First-principles data

Within vdW-DF-cx, tetragonal Ho4Cd [#139] is found to have a mean atomic volume of 27 Å^3/atom.

Within DFT-HSE06, monoclinic CdAl4O7 [#15] is found to have a mean atomic volume of 12 Å^3/atom.

Within DFT-r2SCAN, Hf3ZrO [C2/m] is found to have a mean atomic volume of 18 Å^3/atom.

Within r2SCAN+rVV10, tetragonal Ba3In2O6 [#139] is found to have a mean atomic volume of 17 Å^3/atom. As measured, it has a volume of 17.33 Å³/atom (diffraction).

orthorhombic CaAuGa [#62] was studied in DFT-r2SCAN, where its mean atomic volume equals 21 Å^3/atom. Experiment gives CaAuGa (Pnma) a volume of 21.31 Å³/atom (diffraction).

Within DFT-r2SCAN, trigonal RaSr2O3 [#164] is found to have a mean atomic volume of 19 Å^3/atom.

Zr2GeTe [P63/mmc] was studied in DFT-r2SCAN, where its mean atomic volume equals 23 Å^3/atom.

CrTiVTe4 [Cm] was studied in DFT-r2SCAN, where its mean atomic volume equals 25 Å^3/atom.

Within DFT-r2SCAN, monoclinic Zr4Os2In5 [#10] is found to have a mean atomic volume of 21 Å^3/atom.

hexagonal Y3Pd2Au3 [#189] was studied in DFT-r2SCAN, where its mean atomic volume equals 21 Å^3/atom.

Within DFT-r2SCAN, monoclinic ZnNiSi2O6 [#15] is found to have a mean atomic volume of 11 Å^3/atom.

Within r2SCAN+U, orthorhombic BaCu2O3 [#65] is found to have a mean atomic volume of 15 Å^3/atom.